DFT results

Formula	Symmetry	Functional	Formation energy [eV per atom]	measured
cubic sodium molybdenum oxide Na2MoO4	Fd-3m	SCAN	-2.26	formation enthalpy -364 kcal/mol (298 K)
orthorhombic cesium thulium zinc telluride CsTmZnTe3	Cmcm	rVV10	-1.07	-
perovskite PrScO3	-	SCAN	-3.82	-
RbTiO(AsO4)	Pna21	r²SCAN+D3	-2.37	-
AlB2-type CrB2	-	optB86b-vdW	-0.35	formation enthalpy -30 kcal/mol (298 K)
B2 ZrCo	-	r²SCAN+rVV10	-0.32	formation enthalpy -71.6 kJ/mol (298 K, direct synthesis calorimetry)
full-Heusler Pd2HfGa	-	r²SCAN0	-0.89	-
SrMgF4	P21	HSE	-3.87	-
orthorhombic lithium gallium oxide LiGaO2	Pna2_1	BEEF-vdW	-2.05	-
marcasite-type OsP2	-	vdW-DF3-opt2	-0.55	formation enthalpy -31.5 kcal/mol (298 K)
D023 HfAl3	I4/mmm	r²SCAN-L	-0.41	formation enthalpy -148 kJ/mol (powder, 300 K, high-temperature direct drop calorimetry)
pyrite-type RhSe2	-	r²SCAN	-0.46	-
monoclinic HfO2	P2_1/c	GGA-PBE	-3.48	formation enthalpy -1145 kJ/mol (monoclinic)
trigonal Ba3Bi2TeO9	P-3c1	LAK	-2.11	-
orthorhombic GeS	Pnma	GGA-PBE	-0.26	formation enthalpy -69 kJ/mol (298 K)
tetragonal SrMg3SiN4	I4_1/a	r²SCAN+D3	-1.25	-
CsCl-type LaAg	Pm-3m	HSEsol	-0.26	-
orthorhombic barium tin sulfide BaSn2S5	Pccn	r²SCAN	-1.02	-
orthorhombic Pb4V2O4(Se2O5)(SeO3)4	Fdd2	r²SCAN	-1.36	-
monoclinic Ca4LaO(BO3)3	Cm	vdW-DF3-opt2	-3.18	-
monoclinic CuCd(SeO3)2	P2_1/c	BEEF-vdW	-0.83	-
hexagonal barium manganese oxide BaMnO3	P6_3mc	GGA-PBEsol	-2.39	-
chalcopyrite CuAlTe2	-	OFR2	-0.37	-
haydeeite (Cu3Mg(OH)6Cl2)	-	rVV10	-1.16	-